Computed values

- ZnTe (zinc telluride), under an applied pressure of 1 GPa: revPBE calculated minimum direct band gap 1.568 eV [experimental value: ZnTe (F-43m) at ambient pressure: band gap 2.3 eV (bulk)]
- Cs2NaInF6 in Fm-3m, #225: PET-OMAD-S (machine-learned potential) bulk modulus K 37 GPa
- w-BN in P63mc: revPBE calculated minimum direct band gap 8.321 eV [experimental value: BN (hexagonal layered, P63/mmc): smallest direct gap 6.36 eV (film, 300 K, photocurrent excitation spectroscopy)]
- fluorite-type AuGa2, [001] axis strained uniaxially by -1.2%: DFT-r2SCAN electronic DOS in a window of about ±0.2 eV centered on the Fermi energy 0.288 states/eV per atom, mean magnitude of the group velocity on the Fermi surface 11.66 10⁵ m/s, directionally averaged bare plasma frequency 7.715 eV, ab-plane unscreened plasma frequency 7.781 eV, intraband plasma energy for polarisation parallel to the c axis 7.583 eV, bulk resistivity × MFP, directional mean 10.69 10⁻¹⁶ Ω m²
- cubic KTO, under biaxial strain of -1% in the (001) plane: LAK total energy per atom referenced to zero strain 4.735 meV atom⁻¹, average in-plane stress (tensile positive) -5.317 GPa
- CaPbTe2 in P4/mmm, #123: WC (remark: doubtful: it includes the strain energy of another functional's geometry) alloy formation enthalpy from the Fm-3m parent compounds CaTe and PbTe 16.65 meV atom⁻¹
- CaCP2 in R-3m, #166: AM05 volume per atom 26.7 Å³/atom
- TiTaNb2 in P4mm, #99, at the lattice parameters of TiTaMo2: DFT-r2SCAN basal-plane ρλ 4.288 10⁻¹⁶ Ω m², ρ_0 × λ (∥ c) 6.515 10⁻¹⁶ Ω m²
- AsAlNSb in R3m, #160: DFT-r2SCAN crystal density 4.802 g/cm^3, mean nearest-neighbor separation 2.170 Å, lattice parameter a 4.069 Å, c-axis length 17.19 Å, average As-site bond length (3 nearest neighbors) 2.356 Å
- rutile magnesium fluoride: DFT-PBE calculated bandgap 6.55 eV [experimental value: band gap 12.4 eV (reflectance)]
- TaVC2 in P-6m2: SevenNet-l3i5 (machine-learned potential) Voigt–Reuss–Hill shear modulus 100.8 GPa, VRH-averaged elastic modulus E 262.6 GPa, elastic constant C11 374.6 GPa, elastic constant C12 152.8 GPa, elastic constant C13 93.57 GPa, elastic constant C33 588.2 GPa
- AgCuSn2 in P-3m1, #164: DFT-PBEsol θ_D^el 233.3 K
- In (indium) in I4/mmm, #139: DFT-PBEsol electronic DOS in a window of about ±0.2 eV centered on the Fermi energy 0.448 states/eV per atom, mean magnitude of the group velocity on the Fermi surface 15.11 10⁵ m/s, directionally averaged bare plasma frequency 10.72 eV, ab-plane unscreened plasma frequency 10.88 eV, intraband plasma energy for polarisation parallel to the c axis 10.38 eV, bulk resistivity × MFP, directional mean 6.974 10⁻¹⁶ Ω m² [experimental value: plasma energy 10.9 eV (unrestricted Drude plus two-Lorentz fit)]
- NbSiC2 in P3m1, #156: DFT-PBEsol volume per atom 12.1 Å³/atom
- TiNbCN in I4_1md, #109: DFT-r2SCAN E_f -1.26 eV/atom
- ScAl2GaN4 in R-3m: DFT (LDA) volume per atom 9.1 Å³/atom
- D0c Pt3Al: DFT-PBEsol volume per atom 14.5 Å³/atom
- AlB2N2P in P3m1, #156: DFT-PBE volume per atom 9.7 Å³/atom
- α-sodium metaaluminate in R-3m, #166: GW (G0W0@PBE) calculated bandgap 7.65 eV
- YAlN2 in P4/nmm, #129: DFT-r2SCAN reciprocal of the direction-averaged inverse hole effective mass 0.437 mₑ
- GaAlP2 in P3m1, +2% biaxial strain in the (0001) plane: DFT-PBEsol elastic constant C33 166.8 GPa, elastic constant C44 39.24 GPa, total energy per atom referenced to zero strain 9.408 meV atom⁻¹, average in-plane stress (tensile positive) 3.628 GPa, Voigt-Reuss-Hill Poisson ratio ν_VRH 0.241, longitudinal wave velocity of the polycrystalline aggregate 6.601 km/s
- Zr2RuB in P63/mmc: AM05 E_f -0.21 eV/atom
- AlB2-type HfB2 in P6/mmm, at 5 GPa: DFT-PBE electronic DOS in a window of about ±0.2 eV centered on the Fermi energy 0.099 states/eV per atom, directionally averaged bare plasma frequency 4.796 eV, ab-plane unscreened plasma frequency 4.877 eV, intraband plasma energy for polarisation parallel to the c axis 4.628 eV, bulk resistivity × MFP, directional mean 21.14 10⁻¹⁶ Ω m², basal-plane ρλ 20.50 10⁻¹⁶ Ω m²
- fcc calcium, under biaxial strain of +2% in the (111) plane: AM05 (remark: doubtful) directionally averaged bare plasma frequency 3.963 eV, ab-plane unscreened plasma frequency 4.077 eV